Crystal & Symmetry & Case & measured & Functional & Remark & Result \\
\hline
titanium oxybromide & No. 59 & two-dimensional crystal, 2 ML & - & rev-vdW-DF2 & doubtful & cleavage energy 0.22 J/m2 \\
SnSi2CGe2 & P1 & Bi substituting for Sn (next to 2 C and 2 Ge), 1 in 6 & - & DFT-LDA & doubtful: it includes the strain energy of another functional's geometry & substitution energy 0.23 eV \\
HfSr2O4 & No. 55 & - & - & GGA-PBE & - & lattice constant a 6.081 Å; lattice constant b 10.35 Å; lattice constant c 3.371 Å; density 6.542 g/cm³; mean distance to the nearest neighbour 2.220 Å; mean distance from Hf to its 6 nearest neighbours 2.139 Å \\
ordered Hg0.8Zn0.2S & No. 160 & (11-20) surface plane, 8.3 Å thick & - & HSE06+D4 & - & calculated band gap 1.73 eV \\
VIr3 & I4/mmm & - & - & GGA-PBEsol & - & lattice constant a 3.802 Å; lattice constant c 7.574 Å; density 19.04 g/cm³; mean distance to the nearest neighbour 2.683 Å; shortest distance between two atoms 2.683 Å \\
VNbTi2O8 & No. 1 & Ti-site Zr (site 2 of 2), 1 out of 6 & - & r2SCAN meta-GGA & doubtful: it includes the strain energy of another functional's geometry & substitution energy -1.20 eV \\
orthorhombic silver sulfate & - & (001) surface plane, 12.3 Å thick & Ag2SO4 (Fddd): optical gap = 3.86 eV (at room temperature, by diffuse reflectance, on a polycrystalline sample) & LAK & - & calculated band gap 1.80 eV \\
InBNSb & No. 156 & with -1.2% equibiaxial strain parallel to (0001) in the ordered crystal's frame & - & GGA-PBEsol & - & lattice constant a 3.555 Å; lattice constant c 6.146 Å \\
Pb3Sn2SSe4 & No. 8 & - & - & DFT-LDA & - & calculated gap between filled and empty levels 0.029 eV \\
GaB2N2As & Cm & (010) surface, 9.1 Å film & - & GGA-PBE & doubtful: the cells may differ in a second way, such as a distortion that only some of them made, so their differences needn't come from the stated change & electron affinity 3.87 eV \\
Bi2MnCa & No. 129 & (100) surface plane, 4.6 Å thick & - & GGA-PBE & not the ground state & mean distance to the nearest neighbour 2.937 Å; distance between the film's outermost nuclei 4.053 Å; shortest distance between two atoms 2.735 Å \\
ordered Zr0.5Ti0.5Si & No. 31 & (010) surface plane, 20.1 Å thick & - & MACE-MPA-0 (machine-learned potential) & - & surface energy 2.24 J/m2 \\
PbSnGe2Si20 & No. 1 & - & - & GGA-PBEsol & - & volume 21.4 Å³/atom \\
SiO2 & P1 & Al substituting for Si (site 2 of 4), 1 in 8 & - & GGA-PBE & doubtful: it includes the strain energy of another functional's geometry & substitution energy 2.06 eV \\
CsCl-type cesium iodide & - & (110) surface plane, 6.6 Å thick & - & PBE+rVV10L & doubtful: it includes the strain energy of another functional's geometry & surface energy 0.17 J/m2 \\
SiGe2N4 & No. 11 & - & - & PBE0@PBE & - & calculated band gap 4.98 eV \\
Li2SiMoTe6 & No. 8 & Te-site I (site 2 of 5), 1 out of 18 & - & DFT-LDA & doubtful: it includes the strain energy of another functional's geometry & substitution energy -0.49 eV \\
alpha-gallium oxide & - & (0001) surface plane, 4.5 Å thick & bulk Ga2O3 (corundum, R-3c): smallest direct gap = 5.32 eV & HSE06@PBE & - & calculated smallest direct gap 4.141 eV \\
ordered Si2.5Ge0.5N4 & No. 6 & N-site C (site 5 of 8), 1 out of 16 & - & PBE+D3 & doubtful: it includes the strain energy of another functional's geometry & substitution energy 3.40 eV \\
Al4GaP4As & No. 8 & P-site Si (site 2 of 4), 1 out of 12 & - & DFT-LDA & - & calculated widest gap near the Fermi level 1.292 eV; calculated gap between filled and empty levels 0.000 eV \\
β-germanium nitride & No. 176 & (0001) surface plane, 6.2 Å thick & - & PBE+D3(BJ) & - & electron affinity 5.06 eV \\
IrCu & P-6m2 & (11-20) surface, 8.0 Å film & - & GGA-PBE & - & work function 4.60 eV \\
β-Si3N4 & P63/m & (0001) surface, 4.4 Å film & - & r2SCAN meta-GGA & - & ionization potential 6.02 eV \\
Ge4S2SeTe & - & neutral Ge vacancy (next to 2 S and 1 Te) in a sheet, 32-atom cell, from the pure elements & - & r2SCAN+rVV10 & doubtful: it includes the strain energy of another functional's geometry & formation energy 0.15 eV \\
PbMg & No. 51 & (001) surface plane, 10.7 Å thick & - & PET-MAD-S 1.6 (machine-learned potential) & doubtful & surface energy 0.36 J/m2 \\
B2 nickel monoaluminide & - & (110) surface plane, 6.1 Å thick & work function = 4.8 eV (single crystal, (110) face) & GGA-PBEsol & - & work function 4.80 eV \\
AlCu3 & No. 47 & neutral Cu monovacancy (next to 4 Al and 8 Cu), supercell of 32 atoms, under aluminum-rich conditions & - & MACE-MPA-0 (machine-learned potential) & - & formation energy 0.73 eV \\
Ti5NbN6 & C2/m & neutral Nb-on-Ti antisite (site 1 of 3), 36-atom cell & - & GGA-PBEsol & - & density of states within about 0.4 eV of the Fermi level 0.418 states/eV per atom \\
platinum & - & (001) surface plane, 9.9 Å thick & - & GGA-PBE & - & mean distance to the nearest neighbour 2.776 Å; distance between the film's outermost nuclei 7.810 Å; shortest distance between two atoms 2.772 Å \\
VMnB & Fmmm & - & - & revTPSS & - & magnetic moment 0.20 μB/atom \\
Pb3S2Se & No. 139 & (110) surface plane, 12.0 Å thick & - & GGA-PBEsol & - & electron affinity 3.42 eV \\
wurtzite silicon carbide & - & (11-20) surface plane, hydrogen-terminated film, 7.7 Å thick & bulk SiC (3C, F-43m): smallest direct gap = 6.0 eV (298 K) & PBE0@PBE & - & calculated smallest direct gap 4.735 eV \\